First-principles data

Within hybrid DFT (HSE06), Na2CoO2 (R-3m) is found to have a net magnetization of 0.66 μB per atom.

ZrCo3B (Pm-3m, #221) was studied in DFT-PBEsol, where its average volume per atom equals 11.2 Å^3/atom.

TaIrGe (P-6m2, #187) (using the HfIrGe cell parameters) was studied in DFT-PBEsol, where its phonon-limited basal-plane resistivity at 300 K equals 32.28 μΩ cm, its c-axis ρe-ph at 300 K equals 29.25 μΩ cm, its electron-phonon coupling parameter equals 0.236 and its 300 K electron mean free path equals 9.992 nm.

LaPt3Al2 (P6/mmm, #191) (applied [0001]–[11-20] shear of +6.75%) was studied in DFT (r2SCAN), where its density of electronic states g(E) within roughly 0.2 eV on either side of the Fermi level equals 0.309 states/eV per atom, its energy relative to the unstrained structure equals 18.33 meV per atom and its shearing stress equals 4.773 GPa.

Within hybrid DFT (HSE06), Li2Ga (Cmcm, #63) (+2% strain along [010], no Poisson relaxation) is found to have a density of electronic states g(E) within roughly 0.2 eV on either side of the Fermi level of 0.199 states/eV per atom, an energy relative to the unstrained structure of 1.065 meV per atom and a σ_uniaxial (tensile > 0) of 1.007 GPa.

Within DFT-PBEsol, Ti2NbBi (P4/mmm) is found to have an incompressibility of 128 GPa.

Within DFT (LDA), InAlO3 (R3m, #160) (remark: doubtful: it includes the strain energy of another functional's geometry) is found to have a formation enthalpy of -2.60 eV per atom.

ordered Si0.5Ge0.125Sn0.375 (Cmm2, #35) ((001)-plane biaxial strain: +4.5%, cell clamped out of plane) was studied in GFN1-xTB (tight binding), where its lowest optical phonon frequency at Γ (imaginary shown as negative) equals 45.70 cm^-1.

Within DFT-PBEsol, YCo2SiAs (I4mm, #107) is found to have a lowest optical phonon frequency at Γ (imaginary shown as negative) of 161.4 cm^-1.

TaCoGe (P4/nmm, #129) (+0.75% strain applied along the [001] axis) was studied in HISS, where its computed band gap equals 0.00 eV.

Within hybrid DFT (HSE06), Li2CdBr4 (P-42m) is found to have a computed band gap of 4.47 eV.

Within DFT-PBEsol, BaSeWO6 (P3, #143) (remark: doubtful) is found to have an orientationally averaged effective hole mass (harmonic average) of 3.866 mₑ.

In the lab, Nb2N (P-31m) shows a formation enthalpy of -255.6 kJ/mol, or -0.8832 eV/atom (298.15 K, combustion bomb calorimetry). Within MACE-MPA-0 (machine-learned potential), beta-Nb2N is found to have a formation enthalpy of -0.87 eV per atom.

Within hybrid DFT (HSE06), Be5Ti (P6/mmm, #191) is found to have a density of electronic states g(E) within roughly 0.2 eV on either side of the Fermi level of 0.231 states/eV per atom, a Hill-averaged shear modulus GH of 139.1 GPa, an E_Hill of 309.6 GPa, an elastic stiffness c11 of 290.4 GPa, an elastic stiffness c12 of 71.82 GPa and an elastic stiffness c13 of 41.61 GPa.

Within DFT (LDA), LiHfNO (P-6m2, #187) is found to have an orientationally averaged effective hole mass (harmonic average) of 1.184 mₑ, a Hill-averaged shear modulus GH of 71.24 GPa, an E_Hill of 189.9 GPa, an elastic stiffness c11 of 252.3 GPa and an elastic stiffness c12 of 202.1 GPa.

In the lab, MgTe (zincblende, F-43m) at ambient pressure shows a band gap of 3.4 eV (direct, low temperature). Within QSGW, MgTe (Fm-3m, #225) (2 GPa) is found to have a computed minimum vertical band gap of 3.804 eV.